[LAK] V₃MnNa₂O₈ (space group R3) (remark: not the ground state; doubtful: it includes the strain energy of another functional's geometry): heat of formation = -2.47 eV per atom
[GGA-PBE] RuTiCa₂O₆ (space group I4/m): average volume per atom = 11.6 Å^3/atom
[r2SCANh] AlCl₃, 2D sheet: calculated E_gap = 7.00 eV
[GGA-PBE] PbTiGe2 (space group Pmm2), on the lattice of PbSiGe2: density of states N(E) averaged over approximately EF ± 0.2 eV = 0.601 states/eV per atom, average electron speed at the Fermi level = 2.592 10⁵ m/s
[PBE0] TaScSr₂O₆ (space group C2/c), (001)-plane biaxial strain: +0.5%: calculated Eg^dir = 5.857 eV
[r2SCAN+D3(BJ)] Ga₅InTe₆, 2D sheet, isotropic in-plane strain of -1.2%: hole effective mass (harmonic mean over directions) = 0.379 mₑ
[GGA-PBEsol] Ge3Si3N8 (space group P-6), +3% uniaxial strain along [0001]: mean ε_trans = -0.594 %
[PET-OMat-S (machine-learned potential)] Zr3BiN (space group Cmcm): shear modulus (VRH average) = 43.00 GPa, Young's modulus (Voigt–Reuss–Hill average) = 114.0 GPa, νH = 0.325, longitudinal sound velocity vl (polycrystalline) = 4.414 km s⁻¹, vt (polycrystal) = 2.246 km s⁻¹, elastic Debye temperature θD = 279.1 K
[GGA-PBE] AlFe₁₂V₃ (space group P6̄m2): highest spin moment of any atom = 2.050 μB
[PET-OMat-S (machine-learned potential)] Sn₃Co₆TiSi₃ (space group P3m1): heat of formation = -0.23 eV per atom
[GGA-PBE] TiNbAlC (space group P-6m2) (remark: doubtful: it includes the strain energy of another functional's geometry): heat of formation = -0.68 eV per atom
[GGA-PBEsol] TaAlO₄ (space group Cmmm): frequency of the lowest Γ-point optical mode (negative values denote imaginary frequencies) = 108.0 1/cm, orientationally averaged electronic relative permittivity εr,∞ = 4.700, direction-averaged n(0) = 2.168
[LDA] PdNiLi₄As₄ (space group C2/m), (001) biaxial strain, ε∥ = +1%, ε⊥ = 0: density of states N(E) averaged over approximately EF ± 0.2 eV = 0.207 states/eV per atom, strain energy per atom = 1.394 meV/atom, direction-averaged in-plane stress σip (positive for tension) = 1.337 GPa
[PET-OMat-S (machine-learned potential)] PbVO3 (space group P4mm), -0.8% biaxial strain in the (110) plane: average volume per atom = 14.4 Å^3/atom [expt.: unstrained PbVO3 (P4mm): volume 13.53 Å³/atom (300 K, diffraction)]
[PET-OMAD-S (machine-learned potential)] WO3 (space group Pm-3m): energy relative to the Im3̄ phase = 0.31 meV/atom
[PET-MAD-S 1.6 (machine-learned potential)] AgMo (space group Cmmm): average volume per atom = 16.5 Å^3/atom
[PBE+D3(BJ)] BiSb₃S₆, 2D sheet, isotropic in-plane strain of -0.8%: conduction band minimum below the vacuum level = 4.96 eV
[LDA] SnCdO₂ (space group P4mm): average volume per atom = 16.2 Å^3/atom
[PET-OMAD-S (machine-learned potential)] InBi (space group P4/nmm), +1.5% biaxial strain in the (001) plane, other dimensions held: strain energy per atom = 3.989 meV/atom, direction-averaged in-plane stress σip (positive for tension) = 1.404 GPa
[HSEsol] Pb2TiSnO6 (space group I4mm): calculated E_gap = 3.51 eV
[GGA-PBE] TiSiO₄ (space group P6̄m2): unit-cell parameter a = 5.629 Å, length of lattice vector c = 9.142 Å, density ρ = 1.853 g/cm^3, average nearest-neighbor distance = 1.674 Å, smallest first-neighbour distance of oxygen = 1.619 Å, first-shell O bond distance (max.) = 1.816 Å
[GGA-PBEsol] MgGeSi₂N₄ (space group I4̄), at 16 GPa: dilatation ΔV/V = -10.20 %
[LDA] Rb2Pd3Se4 (space group Fddd): calculated Eg^dir = 0.965 eV
[GGA-PBEsol] W₇Ti (space group Cmmm): calculated E_gap = 0.00 eV